Crystal, Space group, System, Theory, Remark, top zone-centre optical mode [cm⁻¹], measured
intermetallic TaPt2, "Immm, orthorhombic", -, HSE06, without LO-TO splitting, 175, -
Ca6Se3TeS2, "C2/m, monoclinic", -, PBEsol, without LO-TO splitting, 255, -
hexagonal BN, -, -, LDA, doubtful: the differences between the cells may be largely numerical noise or rounding; without LO-TO splitting, 1387, "highest zone-centre phonon = 1367 cm⁻¹ (hexagonal, AA' stacking, infrared spectroscopy)"
intermetallic Ir2CuNi, "I-4m2, tetragonal", -, PET-OMat-S (machine-learned potential), without LO-TO splitting, 237, -
indium gallium aluminum nitride In3GaAlN5, "R3m, rhombohedral", -, PET-OMAD-S (machine-learned potential), without LO-TO splitting, 750, -
cesium lithium manganese telluride CsLiMnTe2, "I-4m2, tetragonal", under biaxial strain of +1.6% in the (001) plane, PBEsol, not the ground state; without LO-TO splitting, 316, -
HfZrCN, Pmn21, -, PET-MAD-S 1.6 (machine-learned potential), without LO-TO splitting, 601, -
manganese iron silicide MnFe2Si, "Fm-3m, cubic", under biaxial strain of +1.6% in the (110) plane, HSE06, doubtful; without LO-TO splitting, 334, -